crystal & space group & case & functional & volume [Å³ per atom] & experimental value \\
\hline
LaIrSi3 & I4mm & +2% biaxial strain in the (001) plane & DFT-PBE & 19 & unstrained LaIrSi3 (I4mm): volume = 17.99 Å³/atom (diffraction) \\
zirconium monosulfide & P4/nmm & - & GFN1-xTB (tight binding) & 20 & volume = 19.88 Å³/atom (diffraction) \\